Calculated properties

Within PET-OMat-S (machine-learned potential), tetragonal Ga2Rh2La in P4/nmm (remark: without LO-TO splitting) is found to have an ω_max(Γ) of 232 cm-1.
tetragonal MgCs2GeS4 in I-42m was studied in PET-MAD-S 1.6 (machine-learned potential) (remark: without LO-TO splitting), where its ω_max(Γ) equals 378 cm-1.
Within MACE-MPA-0 (machine-learned potential), tetragonal YbH4As2 in I41/amd (remark: without LO-TO splitting) is found to have an ω_max(Γ) of 2168 cm-1.
hexagonal Ni5In in P-62m was studied in SevenNet-0 (machine-learned potential) (remark: without LO-TO splitting), where its ω_max(Γ) equals 275 cm-1.
Within PBEsol, tetragonal ZrCa2O4 in I4/mmm (remark: without LO-TO splitting) is found to have an ω_max(Γ) of 645 cm-1.
Within MACE-MPA-0 (machine-learned potential), tetragonal HgCd4O5 in I4/m (remark: without LO-TO splitting) is found to have an ω_max(Γ) of 348 cm-1.
Within LDA, orthorhombic Cl (chlorine) in Cmce (under 6 GPa) (remark: without LO-TO splitting) is found to have an ω_max(Γ) of 451 cm-1. When Cl (Cmce) at ambient pressure is measured, the highest zone-centre phonon is 540 cm⁻¹ (15 K, Raman spectroscopy).
Within SevenNet-l3i5 (machine-learned potential), orthorhombic AlCa3N3 in Cmcm (remark: without LO-TO splitting) is found to have an ω_max(Γ) of 731 cm-1.
Within r2SCAN, tetragonal Pt4ScBa3 in P4/mmm (remark: without LO-TO splitting) is found to have an ω_max(Γ) of 201 cm-1.
hexagonal In3Ti5 in P63/mcm was studied in SevenNet-0 (machine-learned potential) (remark: without LO-TO splitting), where its ω_max(Γ) equals 250 cm-1.
Within PET-OMat-S (machine-learned potential), Be2Cd3Se3Te2 in R3m (remark: without LO-TO splitting) is found to have an ω_max(Γ) of 525 cm-1.
tetragonal Ir2MnMo in P4/mmm was studied in PBEsol (remark: without LO-TO splitting), where its ω_max(Γ) equals 204 cm-1.
cubic Na2LiF4 in Fd-3m was studied in SevenNet-l3i5 (machine-learned potential) (remark: without LO-TO splitting), where its ω_max(Γ) equals 372 cm-1.
tetragonal Ni6CuW in P4/mmm was studied in PET-OMat-S (machine-learned potential) (remark: without LO-TO splitting), where its ω_max(Γ) equals 276 cm-1.
Within CHGNet 0.3.0 (machine-learned potential), tetragonal AlCrAc2O6 in P4/mmm (remark: not the ground state; without LO-TO splitting) is found to have an ω_max(Γ) of 650 cm-1.
Within PBEsol, orthorhombic Pt2LaCaSi4 in Amm2 (remark: without LO-TO splitting) is found to have an ω_max(Γ) of 382 cm-1.
Within PET-MAD-S 1.6+D3(BJ) (machine-learned potential), monoclinic MgCs2I4 in P21/m (remark: without LO-TO splitting) is found to have an ω_max(Γ) of 282 cm-1.
tetragonal CdMgLi2Sb2 in P-4m2 was studied in PBEsol (remark: without LO-TO splitting), where its ω_max(Γ) equals 320 cm-1.
tetragonal NiPt5GeSi2 in I-4m2 was studied in PET-OMat-S (machine-learned potential) (remark: without LO-TO splitting), where its ω_max(Γ) equals 380 cm-1.
HgCdSTe in R3m (-1% biaxial strain in the (0001) plane) was studied in r2SCAN (remark: without LO-TO splitting), where its ω_max(Γ) equals 257 cm-1.
Within r2SCAN, cubic Ni3FeS4 in P-43m (remark: doubtful; without LO-TO splitting) is found to have an ω_max(Γ) of 394 cm-1.
orthorhombic CaBa2As2 in Ibam was studied in PET-OMAD-S (machine-learned potential) (remark: without LO-TO splitting), where its ω_max(Γ) equals 259 cm-1.
Fe3Al5 in P4/mmm was studied in PET-OMat-S (machine-learned potential) (remark: without LO-TO splitting), where its ω_max(Γ) equals 433 cm-1.
Within rVV10, Ir2PtCu in P4/mmm (remark: without LO-TO splitting) is found to have an ω_max(Γ) of 226 cm-1.